Calculated properties

HSE06+D3 gives monoclinic C₆H₆S₆ (P2₁/c) (3 GPa) an atomic volume of 11.8 Å^3/atom. Experiment gives C6H6S6 (P21/c) at ambient pressure a volume of 13.81 Å³/atom (293 K, diffraction).
r2SCAN+D3(BJ) gives rhombohedral tantalum disulfide (R-3m) (ε_[0001] = +2%, uniaxial) an atomic volume of 19.9 Å^3/atom. Experimentally, unstrained TaS2 (Fmm2) has a volume of 35.06 Å³/atom (diffraction).
EAM (force field) gives Cu3Al5 (C2/m) an atomic volume of 13.4 Å^3/atom.
SevenNet-l3i5 (machine-learned potential) gives orthorhombic Zn₂LaSrSi₂ (Pmma) an atomic volume of 23.2 Å^3/atom.